Relaxed structures from a DFT study of interstitial Pd in Sc2O3 (Ia-3)

They can include metastable forms and reference structures, such as a clean host or a free molecule. Learned potentials proposed many of the starting structures, and made any amorphous part.

A periodic cell (O96PdSc64, charge +2, atomic moments summing to 1.9 μB), relaxed in r2SCAN with forces of up to 0.13 eV/Å left:
161
Lattice="-9.8336 -9.8336 0 -9.8336 0 -9.8336 0 -9.8336 -9.8336" pbc="T T T"
O -11.228 -11.119 -18.707
O -13.79 -13.356 -18.381
O -16.037 -15.675 -18.28
Sc -12.664 -14.939 -17.221
Pd -12.293 -12.291 -17.21
Sc -11.921 -9.644 -17.197
Sc -14.94 -12.304 -16.838
Sc -9.807 -7.345 -16.845
O -16.065 -13.835 -16.121
O -13.464 -10.795 -16.144
O -8.548 -8.908 -16.138
O -15.694 -18.275 -16.041
O -13.817 -16.176 -16.036
O -10.795 -11.227 -16.037
O -18.267 -16.043 -15.685
O -13.357 -13.464 -15.712
O -11.205 -8.519 -15.665
Sc -12.283 -16.879 -14.728
Sc -14.764 -14.779 -14.725
Sc -17.239 -12.656 -14.724
Sc -9.809 -9.82 -14.721
Sc -7.37 -7.731 -14.747
Sc -12.305 -11.92 -14.562
O -13.357 -18.381 -13.807
O -16.139 -16.04 -13.813
O -11.235 -13.457 -13.796
O -8.44 -11.122 -13.808
O -13.363 -8.547 -13.825
O -10.77 -16.136 -13.466
O -15.676 -13.363 -13.463
O -8.898 -8.445 -13.462
O -10.769 -6.316 -13.458
O -13.462 -15.694 -13.356
O -8.55 -13.815 -13.363
O -13.836 -11.206 -13.437
O -6.207 -8.897 -13.357
O -18.375 -13.816 -13.35
O -11.119 -10.766 -13.325
Sc -14.756 -17.219 -12.637
Sc -9.812 -12.301 -12.621
Sc -16.852 -14.754 -12.286
Sc -11.944 -14.754 -12.275
Sc -12.655 -9.808 -12.263
Sc -7.72 -9.828 -12.282
Sc -2.806 -9.829 -12.309
Sc -11.928 -4.943 -12.321
Sc -4.939 -12.283 -11.962
Sc -9.827 -17.199 -11.948
Sc -14.754 -12.297 -11.924
Sc -9.83 -7.381 -11.936
O -11.121 -18.724 -11.228
O -8.543 -15.688 -11.226
O -13.461 -13.81 -11.229
O -16.042 -10.768 -11.233
O -6.2 -10.77 -11.22
O -11.124 -8.889 -11.225
O -8.544 -5.854 -11.222
O -10.767 -13.358 -11.117
O -18.741 -11.221 -11.12
O -8.89 -11.227 -11.12
O -13.814 -8.434 -11.126
O -3.979 -8.447 -11.118
O -5.852 -6.31 -11.123
O -10.747 -3.545 -11.147
O -11.226 -16.037 -10.777
O -16.141 -13.459 -10.777
O -6.311 -13.462 -10.775
O -13.36 -11.116 -10.767
O -3.516 -11.126 -10.788
O -8.44 -8.544 -10.771
O -11.22 -6.203 -10.759
Sc -12.28 -2.829 -10.023
Sc -17.179 -11.928 -9.859
Sc -2.467 -7.705 -9.856
Sc -7.381 -16.852 -9.837
Sc -14.745 -14.748 -9.831
Sc -9.836 -14.744 -9.831
Sc -12.289 -12.638 -9.83
Sc -7.392 -11.944 -9.837
Sc -14.75 -9.834 -9.832
Sc -9.836 -9.836 -9.828
Sc -4.92 -9.831 -9.836
Sc -12.287 -7.742 -9.838
Sc -7.365 -7.031 -9.841
Sc -9.804 -4.942 -9.848
O -8.439 -13.461 -8.892
O -11.229 -11.119 -8.892
O -16.151 -8.541 -8.898
O -6.304 -8.55 -8.896
O -13.379 -6.231 -8.919
O -3.526 -6.201 -8.901
O -8.409 -3.631 -8.901
O -15.684 -11.223 -8.55
O -8.89 -16.142 -8.543
O -13.811 -13.356 -8.547
O -5.872 -11.234 -8.541
O -10.775 -8.438 -8.544
O -0.933 -8.408 -8.548
O -8.892 -6.312 -8.546
O -8.52 -0.915 -8.462
O -11.121 -13.808 -8.439
O -8.55 -10.768 -8.442
O -13.469 -8.901 -8.443
O -3.625 -8.88 -8.432
O -6.203 -5.86 -8.44
O -11.121 -3.955 -8.44
Sc -9.837 -12.289 -7.721
Sc -14.777 -7.404 -7.739
Sc -4.922 -7.359 -7.723
Sc -9.646 -2.446 -7.747
Sc -7.743 -14.754 -7.38
Sc -16.842 -9.829 -7.37
Sc -11.947 -9.835 -7.372
Sc -7.046 -9.811 -7.383
Sc -7.705 -4.939 -7.367
Sc -2.805 -4.914 -7.378
Sc -9.829 -7.392 -7.027
Sc -4.915 -2.461 -7.029
O -13.464 -10.775 -6.311
O -8.547 -8.89 -6.31
O -11.126 -5.87 -6.318
O -1.283 -5.848 -6.308
O -6.202 -3.983 -6.307
O -8.901 -13.36 -6.199
O -10.775 -11.227 -6.203
O -5.859 -8.438 -6.204
O -3.976 -6.312 -6.206
O -8.88 -3.516 -6.21
O -11.225 -8.549 -5.85
O -8.447 -6.201 -5.853
O -3.523 -3.63 -5.858
O -6.312 -1.289 -5.857
O -6.342 -11.119 -5.849
Sc -12.296 -11.946 -4.92
Sc -9.84 -9.836 -4.919
Sc -4.946 -9.809 -4.903
Sc -7.385 -7.72 -4.91
Sc -2.463 -7.007 -4.913
Sc -9.832 -4.919 -4.914
Sc -4.915 -4.914 -4.922
Sc -0.001 -4.916 -4.918
Sc -7.359 -2.807 -4.912
Sc -4.915 -0.006 -4.919
O -8.443 -11.125 -3.972
O -6.31 -6.207 -3.979
O -1.391 -3.634 -3.984
O -8.897 -8.441 -3.628
O -5.861 -3.524 -3.629
O -3.984 -1.392 -3.633
O -11.123 -10.775 -3.521
O -6.206 -8.898 -3.528
O -3.625 -5.862 -3.526
Sc -9.83 -12.287 -2.826
Sc -4.92 -7.37 -2.814
Sc -7.731 -9.831 -2.464
Sc -7.03 -4.923 -2.468
O -3.631 -3.985 -1.425
O -5.851 -6.305 -1.289
O -8.444 -8.545 -0.937
Sc -9.819 -9.804 -0.025
Sc -4.942 -4.931 -0.029

A periodic cell (O96PdSc64, charge +4), relaxed in r2SCAN:
161
Lattice="-9.8336 -9.8336 0 -9.8336 0 -9.8336 0 -9.8336 -9.8336" pbc="T T T"
O -11.357 -11.148 -18.581
O -13.665 -13.229 -18.351
O -16.028 -15.657 -18.286
Sc -12.635 -14.998 -17.219
Pd -12.293 -12.291 -17.208
Sc -11.949 -9.585 -17.197
Sc -14.999 -12.303 -16.865
Sc -9.8 -7.344 -16.84
O -13.436 -10.92 -16.272
O -16.046 -13.848 -16.122
O -10.92 -11.354 -16.064
O -8.557 -8.926 -16.129
O -15.696 -18.265 -16.042
O -13.812 -16.163 -16.034
O -13.228 -13.436 -15.835
O -18.266 -16.051 -15.681
O -11.206 -8.538 -15.651
Sc -7.368 -7.74 -14.752
Sc -12.275 -16.889 -14.721
Sc -14.792 -14.813 -14.711
Sc -17.24 -12.66 -14.715
Sc -9.795 -9.792 -14.687
Sc -9.833 -4.917 -14.749
Sc -12.303 -11.948 -14.502
O -13.36 -18.375 -13.81
O -16.135 -16.041 -13.825
O -11.245 -13.471 -13.783
O -8.45 -11.121 -13.815
O -13.371 -8.557 -13.842
O -10.769 -16.139 -13.468
O -15.658 -13.371 -13.472
O -13.85 -11.207 -13.455
O -8.91 -8.45 -13.46
O -13.463 -15.685 -13.366
O -8.553 -13.816 -13.36
O -6.21 -8.888 -13.355
O -10.766 -6.318 -13.448
O -18.367 -13.819 -13.347
O -11.117 -10.771 -13.337
Sc -14.752 -17.221 -12.632
Sc -9.805 -12.309 -12.61
Sc -11.949 -14.764 -12.259
Sc -16.843 -14.748 -12.283
Sc -12.659 -9.799 -12.261
Sc -7.715 -9.832 -12.279
Sc -2.801 -9.82 -12.324
Sc -11.925 -4.951 -12.321
Sc -9.832 -17.197 -11.951
Sc -4.946 -12.275 -11.971
Sc -14.761 -12.298 -11.918
Sc -9.835 -7.383 -11.926
O -11.121 -18.733 -11.215
O -8.541 -15.696 -11.227
O -13.465 -13.806 -11.23
O -16.051 -10.765 -11.234
O -6.198 -10.768 -11.221
O -11.127 -8.887 -11.233
O -8.543 -5.842 -11.216
O -10.769 -13.362 -11.114
O -18.761 -11.214 -11.109
O -8.894 -11.224 -11.124
O -13.818 -8.432 -11.133
O -3.981 -8.445 -11.115
O -5.861 -6.312 -11.125
O -10.735 -3.544 -11.126
O -11.224 -16.041 -10.773
O -16.151 -13.457 -10.778
O -6.301 -13.463 -10.766
O -13.363 -11.113 -10.781
O -3.506 -11.112 -10.8
O -8.438 -8.541 -10.778
O -11.213 -6.194 -10.74
Sc -12.282 -2.802 -10.08
Sc -17.179 -11.925 -9.866
Sc -2.475 -7.694 -9.862
Sc -9.771 -4.956 -9.874
Sc -7.383 -16.844 -9.83
Sc -14.742 -14.746 -9.83
Sc -9.837 -14.742 -9.828
Sc -12.291 -12.635 -9.825
Sc -7.408 -11.949 -9.846
Sc -14.751 -9.833 -9.833
Sc -9.838 -9.837 -9.824
Sc -4.926 -9.824 -9.842
Sc -12.286 -7.748 -9.844
Sc -7.363 -7.035 -9.835
O -8.437 -13.465 -8.887
O -11.23 -11.117 -8.893
O -6.307 -8.552 -8.897
O -16.153 -8.533 -8.9
O -13.378 -6.212 -8.931
O -3.53 -6.199 -8.898
O -8.422 -3.633 -8.895
O -15.7 -11.22 -8.552
O -5.884 -11.244 -8.554
O -8.889 -16.152 -8.54
O -13.814 -13.354 -8.549
O -10.779 -8.435 -8.547
O -0.938 -8.421 -8.549
O -8.9 -6.301 -8.546
O -8.539 -0.902 -8.459
O -11.119 -13.811 -8.437
O -8.552 -10.769 -8.445
O -13.472 -8.885 -8.445
O -3.639 -8.867 -8.422
O -6.209 -5.856 -8.442
O -11.149 -3.83 -8.31
Sc -9.842 -12.289 -7.717
Sc -14.786 -7.405 -7.742
Sc -4.932 -7.343 -7.717
Sc -9.587 -2.448 -7.717
Sc -7.749 -14.761 -7.38
Sc -16.837 -9.823 -7.368
Sc -11.95 -9.84 -7.372
Sc -7.056 -9.804 -7.391
Sc -7.695 -4.946 -7.357
Sc -2.803 -4.91 -7.376
Sc -9.82 -7.407 -7.031
Sc -4.911 -2.46 -7.031
O -13.466 -10.772 -6.311
O -8.543 -8.894 -6.306
O -11.112 -5.882 -6.328
O -1.28 -5.863 -6.303
O -6.2 -3.981 -6.303
O -8.886 -13.363 -6.196
O -10.773 -11.229 -6.199
O -5.85 -8.45 -6.202
O -3.972 -6.315 -6.202
O -8.868 -3.505 -6.194
O -6.329 -11.118 -5.853
O -11.221 -8.551 -5.851
O -8.444 -6.198 -5.851
O -3.522 -3.632 -5.855
O -6.315 -1.285 -5.86
Sc -12.295 -11.949 -4.923
Sc -9.842 -9.838 -4.918
Sc -4.98 -9.795 -4.874
Sc -7.388 -7.716 -4.914
Sc -2.465 -7.002 -4.905
Sc -9.824 -4.926 -4.906
Sc -4.913 -4.914 -4.924
Sc -7.343 -2.801 -4.901
Sc -4.914 -0.008 -4.92
O -8.434 -11.127 -3.969
O -6.312 -6.21 -3.97
O -1.388 -3.637 -3.967
O -8.889 -8.439 -3.623
O -5.857 -3.527 -3.624
O -3.983 -1.388 -3.634
O -11.119 -10.778 -3.517
O -6.208 -8.909 -3.532
O -3.624 -5.864 -3.515
Sc -9.823 -12.286 -2.83
Sc -4.915 -7.368 -2.822
Sc -7.741 -9.836 -2.465
Sc -7.035 -4.919 -2.469
O -3.633 -3.98 -1.411
O -5.84 -6.301 -1.288
O -8.45 -8.544 -0.923
Sc -4.956 -4.958 -0.061
Sc -9.793 -9.772 -0.037

A periodic cell (O96PdSc64), relaxed in r2SCAN:
161
Lattice="-9.8336 -9.8336 0 -9.8336 0 -9.8336 0 -9.8336 -9.8336" pbc="T T T"
O -11.147 -11.139 -18.785
O -13.87 -13.436 -18.362
O -16.054 -15.705 -18.274
Sc -12.732 -14.959 -17.274
Sc -11.9 -9.843 -17.193
Sc -9.823 -7.378 -16.852
Sc -14.742 -12.308 -16.816
Pd -11.759 -12.825 -16.677
O -16.06 -13.821 -16.132
O -13.445 -10.716 -16.064
O -8.522 -8.889 -16.135
O -15.68 -18.291 -16.028
O -13.847 -16.2 -16.034
O -10.616 -11.104 -16.047
O -18.265 -16.046 -15.682
O -11.216 -8.524 -15.68
O -13.481 -13.454 -15.532
Sc -9.885 -14.699 -14.802
Sc -12.291 -16.877 -14.733
Sc -14.785 -14.78 -14.724
Sc -17.207 -12.649 -14.74
Sc -9.807 -9.799 -14.721
Sc -7.364 -7.732 -14.737
Sc -9.826 -4.924 -14.743
Sc -12.357 -11.853 -14.543
O -13.348 -18.399 -13.797
O -16.158 -16.062 -13.777
O -11.243 -13.43 -13.757
O -8.426 -11.119 -13.786
O -13.357 -8.53 -13.796
O -10.767 -16.118 -13.479
O -10.765 -6.319 -13.455
O -8.563 -13.818 -13.382
O -15.695 -13.367 -13.439
O -13.879 -11.167 -13.383
O -8.861 -8.427 -13.44
O -13.465 -15.716 -13.342
O -18.372 -13.82 -13.348
O -11.117 -10.736 -13.301
O -6.191 -8.914 -13.349
Sc -14.744 -17.231 -12.623
Sc -9.816 -12.293 -12.624
Sc -16.852 -14.763 -12.281
Sc -11.942 -14.757 -12.283
Sc -2.804 -9.853 -12.277
Sc -7.706 -9.84 -12.27
Sc -11.935 -4.927 -12.29
Sc -12.658 -9.796 -12.247
Sc -9.835 -17.192 -11.959
Sc -14.758 -12.304 -11.912
Sc -4.91 -12.302 -11.931
Sc -9.821 -7.386 -11.936
O -11.115 -18.719 -11.239
O -8.555 -15.678 -11.23
O -13.454 -13.814 -11.222
O -16.031 -10.763 -11.231
O -6.19 -10.78 -11.21
O -11.111 -8.903 -11.21
O -8.522 -5.891 -11.241
O -10.763 -13.357 -11.105
O -18.711 -11.227 -11.138
O -8.88 -11.236 -11.102
O -3.969 -8.458 -11.107
O -13.82 -8.437 -11.116
O -5.835 -6.318 -11.107
O -10.762 -3.534 -11.143
O -11.227 -16.042 -10.772
O -16.126 -13.472 -10.763
O -6.323 -13.469 -10.781
O -3.511 -11.145 -10.754
O -8.432 -8.56 -10.754
O -11.217 -6.229 -10.779
O -13.35 -11.123 -10.747
Sc -17.164 -11.925 -9.871
Sc -9.805 -4.944 -9.868
Sc -7.39 -16.858 -9.841
Sc -9.835 -14.751 -9.826
Sc -12.283 -12.647 -9.821
Sc -7.361 -11.946 -9.814
Sc -4.898 -9.852 -9.815
Sc -14.744 -9.84 -9.827
Sc -9.819 -9.845 -9.817
Sc -12.28 -7.756 -9.842
Sc -2.448 -7.736 -9.827
Sc -7.353 -7.044 -9.828
Sc -4.9 -4.931 -9.822
Sc -12.276 -2.851 -9.824
O -13.418 -6.286 -8.962
O -8.435 -13.467 -8.888
O -11.217 -11.128 -8.887
O -16.148 -8.552 -8.903
O -6.293 -8.56 -8.887
O -3.507 -6.217 -8.889
O -8.386 -3.634 -8.93
O -11.134 -4.138 -8.565
O -8.902 -16.149 -8.546
O -13.805 -13.367 -8.539
O -15.664 -11.233 -8.544
O -5.838 -11.239 -8.523
O -10.771 -8.446 -8.538
O -0.924 -8.449 -8.544
O -8.869 -6.326 -8.549
O -8.466 -0.872 -8.501
O -11.118 -13.814 -8.43
O -8.534 -10.78 -8.424
O -13.462 -8.922 -8.434
O -3.606 -8.914 -8.428
O -6.185 -5.87 -8.431
Sc -9.625 -2.393 -7.814
Sc -9.828 -12.3 -7.717
Sc -14.789 -7.42 -7.742
Sc -4.898 -7.39 -7.722
Sc -7.73 -14.757 -7.369
Sc -16.829 -9.825 -7.363
Sc -11.937 -9.845 -7.366
Sc -7.015 -9.84 -7.365
Sc -7.707 -4.935 -7.375
Sc -2.8 -4.923 -7.367
Sc -9.828 -7.384 -7.025
Sc -4.905 -2.467 -7.02
O -13.455 -10.78 -6.3
O -8.542 -8.896 -6.311
O -11.154 -5.91 -6.326
O -1.278 -5.852 -6.306
O -6.189 -3.986 -6.31
O -8.898 -13.361 -6.195
O -10.769 -11.237 -6.2
O -5.864 -8.427 -6.198
O -3.97 -6.316 -6.201
O -8.84 -3.507 -6.237
O -8.466 -6.188 -5.851
O -3.513 -3.633 -5.853
O -6.305 -1.296 -5.854
O -6.302 -11.123 -5.84
O -11.227 -8.561 -5.847
Sc -12.284 -11.95 -4.91
Sc -9.833 -9.841 -4.919
Sc -4.937 -9.802 -4.903
Sc -7.392 -7.709 -4.918
Sc -2.451 -7.021 -4.91
Sc -4.909 -4.915 -4.916
Sc -7.366 -2.809 -4.91
Sc -4.906 -0.017 -4.902
O -8.436 -11.122 -3.984
O -6.313 -6.195 -3.99
O -1.389 -3.639 -3.981
O -8.907 -8.437 -3.64
O -5.856 -3.524 -3.625
O -3.972 -1.41 -3.617
O -11.117 -10.779 -3.517
O -6.22 -8.865 -3.517
O -3.629 -5.85 -3.52
Sc -9.827 -12.299 -2.813
Sc -4.924 -7.361 -2.809
Sc -7.725 -9.827 -2.474
Sc -7.041 -4.916 -2.475
O -3.627 -3.994 -1.385
O -5.884 -6.318 -1.303
O -8.432 -8.531 -0.969
Sc -9.819 -9.814 -0.032
Sc -4.949 -4.931 -0.02

A periodic cell (O96PdSc64, charge +1, atomic moments summing to 1 μB), relaxed in r2SCAN with forces of up to 0.12 eV/Å left:
161
Lattice="-9.8336 -9.8336 0 -9.8336 0 -9.8336 0 -9.8336 -9.8336" pbc="T T T"
O -11.235 -11.118 -18.74
O -13.812 -13.368 -18.383
O -16.035 -15.681 -18.28
Sc -12.634 -14.76 -17.207
Sc -11.928 -9.848 -17.2
Sc -14.747 -12.32 -16.856
Sc -9.837 -7.371 -16.856
O -16.035 -13.839 -16.132
O -13.446 -10.802 -16.146
O -8.551 -8.882 -16.138
O -15.691 -18.235 -16.032
O -13.791 -16.149 -16.033
O -10.764 -11.217 -16.037
O -18.286 -16.035 -15.681
O -13.349 -13.476 -15.687
O -11.234 -8.546 -15.687
Sc -14.748 -19.639 -14.746
Sc -12.277 -16.857 -14.742
Sc -14.744 -14.759 -14.738
Sc -9.831 -14.747 -14.733
Sc -17.208 -12.669 -14.741
Sc -12.279 -11.956 -14.749
Sc -14.724 -9.895 -14.745
Sc -9.829 -9.824 -14.742
Sc -7.376 -7.712 -14.739
O -13.344 -18.369 -13.8
O -16.144 -16.033 -13.79
O -11.215 -13.467 -13.808
O -8.44 -11.108 -13.811
O -13.359 -8.558 -13.804
O -10.755 -16.143 -13.453
O -8.895 -8.434 -13.454
O -10.776 -6.316 -13.461
O -8.532 -13.799 -13.373
O -15.688 -13.363 -13.443
O -13.783 -11.262 -13.446
O -11.111 -10.775 -13.356
O -13.451 -15.689 -13.348
O -18.39 -13.827 -13.344
O -6.202 -8.881 -13.343
Sc -14.747 -17.2 -12.629
Sc -9.824 -12.288 -12.64
Sc -16.858 -14.75 -12.274
Sc -11.934 -14.749 -12.286
Sc -12.627 -9.847 -12.284
Sc -7.726 -9.823 -12.291
Sc -2.812 -9.829 -12.292
Sc -11.921 -4.916 -12.273
Sc -9.838 -17.206 -11.925
Sc -14.74 -12.306 -11.927
Sc -4.92 -12.271 -11.925
Sc -9.829 -7.379 -11.937
O -11.12 -18.733 -11.227
O -8.546 -15.686 -11.226
O -13.458 -13.826 -11.213
O -16.031 -10.775 -11.225
O -6.21 -10.772 -11.227
O -11.114 -8.897 -11.22
O -8.548 -5.859 -11.215
O -10.766 -13.355 -11.12
O -18.737 -11.23 -11.12
O -8.891 -11.223 -11.122
O -13.803 -8.442 -11.123
O -3.978 -8.444 -11.12
O -5.859 -6.311 -11.088
O -10.784 -3.519 -11.125
O -11.222 -16.039 -10.768
O -6.314 -13.466 -10.779
O -13.353 -11.121 -10.765
O -3.523 -11.127 -10.778
O -8.435 -8.539 -10.757
O -11.231 -6.21 -10.771
O -16.141 -13.46 -10.744
Sc -4.918 -9.861 -9.855
Sc -2.435 -7.739 -9.853
Sc -9.866 -4.915 -9.856
Sc -9.831 -19.659 -9.829
Sc -7.369 -16.853 -9.831
Sc -9.829 -14.749 -9.828
Sc -12.284 -12.638 -9.834
Sc -7.383 -11.953 -9.834
Sc -17.199 -11.908 -9.84
Sc -14.741 -9.82 -9.834
Sc -9.827 -9.839 -9.83
Sc -12.287 -7.733 -9.827
Sc -7.388 -7.018 -9.816
Sc -14.748 -4.923 -9.84
Sc -4.913 -4.909 -9.82
Sc -12.304 -2.813 -9.832
O -8.496 -3.569 -8.968
O -8.439 -13.469 -8.891
O -11.224 -11.12 -8.89
O -6.289 -8.551 -8.908
O -16.133 -8.53 -8.899
O -13.351 -6.208 -8.899
O -3.516 -6.232 -8.896
O -15.69 -11.192 -8.552
O -5.851 -11.248 -8.55
O -8.894 -16.148 -8.543
O -13.805 -13.353 -8.546
O -3.591 -8.958 -8.48
O -10.752 -8.431 -8.539
O -0.934 -8.441 -8.542
O -8.91 -6.261 -8.535
O -11.122 -13.816 -8.441
O -8.541 -10.782 -8.441
O -13.454 -8.891 -8.439
O -6.21 -5.851 -8.383
O -11.13 -3.971 -8.442
O -8.545 -0.919 -8.437
Sc -4.837 -7.495 -7.809
Sc -9.829 -12.298 -7.728
Sc -14.745 -7.364 -7.724
Sc -9.869 -2.417 -7.747
Sc -7.841 -4.757 -7.475
Sc -7.725 -14.758 -7.37
Sc -7 -9.877 -7.377
Sc -16.86 -9.798 -7.369
Sc -11.931 -9.821 -7.377
Sc -2.811 -4.915 -7.395
Sc -4.903 -2.387 -7.059
Sc -9.82 -7.379 -7.019
O -6.235 -3.77 -6.403
O -13.443 -10.73 -6.294
O -8.528 -8.927 -6.289
O -11.095 -5.858 -6.31
O -1.312 -5.859 -6.306
O -8.898 -13.36 -6.204
O -10.765 -11.227 -6.208
O -5.768 -8.592 -6.237
O -4.008 -6.292 -6.193
O -8.934 -3.502 -6.223
Pd -6.246 -6.139 -6.11
O -11.209 -8.543 -5.851
O -3.481 -3.586 -5.873
O -6.308 -11.17 -5.849
O -8.413 -6.213 -5.832
O -6.31 -1.216 -5.841
Sc -12.273 -11.903 -4.912
Sc -9.853 -9.865 -4.913
Sc -2.452 -7.043 -4.907
Sc -0.008 -4.915 -4.919
Sc -7.377 -2.767 -4.949
Sc -7.425 -7.92 -4.832
Sc -4.723 -4.713 -4.76
O -8.441 -11.139 -3.973
O -1.409 -3.628 -3.976
O -6.324 -6.246 -3.945
O -8.938 -8.491 -3.592
O -5.867 -3.49 -3.626
O -3.979 -1.396 -3.627
O -11.122 -10.774 -3.514
O -6.206 -8.948 -3.508
O -3.615 -5.855 -3.498
Sc -9.835 -12.303 -2.809
Sc -4.914 -7.401 -2.805
Sc -7.043 -4.913 -2.45
Sc -7.741 -9.871 -2.425
O -3.634 -3.976 -1.409
O -5.853 -6.314 -1.298
O -8.436 -8.545 -0.93

A periodic cell (O96PdSc64, charge +3, atomic moments summing to 1 μB), relaxed in r2SCAN:
161
Lattice="-9.8336 -9.8336 0 -9.8336 0 -9.8336 0 -9.8336 -9.8336" pbc="T T T"
O -11.324 -11.148 -18.594
O -13.81 -13.37 -18.414
O -16.041 -15.679 -18.287
Sc -12.667 -14.977 -17.24
Pd -12.292 -12.291 -17.21
Sc -11.916 -9.607 -17.178
Sc -14.963 -12.321 -16.883
Sc -9.796 -7.338 -16.837
O -13.415 -10.889 -16.236
O -16.048 -13.845 -16.123
O -8.542 -8.905 -16.13
O -15.69 -18.275 -16.043
O -13.823 -16.167 -16.038
O -10.774 -11.214 -16.004
O -13.259 -13.435 -15.825
O -18.263 -16.038 -15.68
O -11.194 -8.506 -15.648
Sc -7.362 -7.728 -14.751
Sc -12.279 -16.881 -14.73
Sc -14.774 -14.792 -14.719
Sc -17.234 -12.655 -14.722
Sc -9.792 -9.803 -14.703
Sc -12.255 -11.915 -14.545
O -13.356 -18.376 -13.807
O -16.127 -16.03 -13.821
O -11.235 -13.461 -13.793
O -8.429 -11.115 -13.799
O -13.364 -8.558 -13.843
O -10.77 -16.141 -13.469
O -15.662 -13.363 -13.47
O -13.821 -11.215 -13.461
O -8.885 -8.43 -13.453
O -10.765 -6.311 -13.451
O -13.46 -15.682 -13.367
O -8.551 -13.82 -13.362
O -6.201 -8.884 -13.356
O -18.37 -13.814 -13.346
O -11.102 -10.764 -13.306
Sc -14.748 -17.216 -12.633
Sc -9.795 -12.304 -12.611
Sc -11.943 -14.758 -12.27
Sc -16.848 -14.743 -12.283
Sc -12.654 -9.804 -12.264
Sc -7.712 -9.819 -12.277
Sc -2.805 -9.826 -12.314
Sc -11.928 -4.947 -12.32
Sc -9.833 -17.203 -11.952
Sc -4.955 -12.281 -11.973
Sc -14.749 -12.296 -11.928
Sc -9.834 -7.377 -11.93
O -11.122 -18.736 -11.217
O -8.548 -15.701 -11.227
O -13.46 -13.809 -11.229
O -16.046 -10.771 -11.237
O -6.198 -10.765 -11.221
O -11.124 -8.884 -11.229
O -8.547 -5.835 -11.211
O -10.765 -13.361 -11.117
O -18.754 -11.221 -11.112
O -8.889 -11.219 -11.117
O -13.817 -8.44 -11.133
O -3.979 -8.444 -11.115
O -5.86 -6.307 -11.126
O -10.762 -3.537 -11.122
O -11.226 -16.042 -10.777
O -16.143 -13.456 -10.778
O -6.321 -13.47 -10.784
O -13.359 -11.117 -10.778
O -3.514 -11.123 -10.792
O -8.442 -8.535 -10.768
O -11.218 -6.194 -10.741
Sc -12.328 -2.835 -10.04
Sc -17.183 -11.93 -9.861
Sc -2.47 -7.703 -9.855
Sc -9.792 -4.939 -9.857
Sc -7.387 -16.856 -9.833
Sc -14.742 -14.745 -9.829
Sc -9.836 -14.745 -9.829
Sc -12.287 -12.636 -9.827
Sc -7.399 -11.948 -9.847
Sc -14.751 -9.84 -9.835
Sc -9.837 -9.835 -9.824
Sc -4.92 -9.824 -9.837
Sc -12.288 -7.754 -9.843
Sc -7.365 -7.028 -9.834
O -8.438 -13.463 -8.889
O -11.229 -11.119 -8.894
O -16.154 -8.546 -8.903
O -6.303 -8.546 -8.898
O -13.389 -6.245 -8.936
O -3.527 -6.2 -8.899
O -8.428 -3.626 -8.889
O -15.696 -11.227 -8.551
O -5.878 -11.234 -8.554
O -8.892 -16.143 -8.541
O -13.81 -13.354 -8.549
O -10.779 -8.44 -8.543
O -0.926 -8.417 -8.546
O -8.902 -6.3 -8.547
O -8.536 -0.906 -8.46
O -11.119 -13.809 -8.441
O -8.55 -10.77 -8.442
O -13.471 -8.905 -8.446
O -3.624 -8.873 -8.418
O -6.207 -5.856 -8.442
O -11.169 -3.861 -8.349
Sc -9.84 -12.289 -7.719
Sc -14.787 -7.412 -7.746
Sc -4.924 -7.352 -7.719
Sc -9.621 -2.429 -7.701
Sc -7.743 -14.758 -7.382
Sc -16.841 -9.826 -7.368
Sc -11.949 -9.843 -7.373
Sc -7.046 -9.809 -7.39
Sc -7.704 -4.942 -7.36
Sc -2.802 -4.907 -7.377
Sc -9.825 -7.399 -7.031
Sc -4.911 -2.461 -7.03
O -13.465 -10.774 -6.309
O -8.543 -8.895 -6.308
O -11.125 -5.877 -6.333
O -1.279 -5.846 -6.304
O -6.201 -3.98 -6.307
O -8.888 -13.357 -6.198
O -10.774 -11.23 -6.201
O -5.847 -8.451 -6.203
O -3.971 -6.311 -6.207
O -8.873 -3.517 -6.196
O -6.322 -11.126 -5.86
O -11.222 -8.551 -5.852
O -8.446 -6.205 -5.852
O -3.522 -3.631 -5.856
O -6.312 -1.288 -5.86
Sc -9.832 -14.744 -4.915
Sc -12.296 -11.948 -4.923
Sc -9.842 -9.84 -4.92
Sc -4.958 -9.813 -4.893
Sc -7.384 -7.724 -4.916
Sc -2.462 -6.997 -4.907
Sc -9.829 -4.927 -4.913
Sc -4.913 -4.916 -4.925
Sc -7.352 -2.803 -4.903
Sc -4.913 -0.006 -4.92
O -8.44 -11.129 -3.971
O -6.306 -6.217 -3.982
O -1.39 -3.633 -3.972
O -8.889 -8.445 -3.624
O -5.861 -3.532 -3.632
O -3.985 -1.389 -3.633
O -11.122 -10.776 -3.52
O -6.202 -8.917 -3.538
O -3.625 -5.867 -3.521
Sc -9.833 -12.288 -2.822
Sc -4.915 -7.375 -2.821
Sc -7.734 -9.843 -2.467
Sc -7.037 -4.933 -2.473
O -3.647 -3.988 -1.445
O -5.863 -6.322 -1.298
O -8.454 -8.554 -0.929
Sc -9.808 -9.792 -0.031
Sc -4.957 -4.948 -0.048
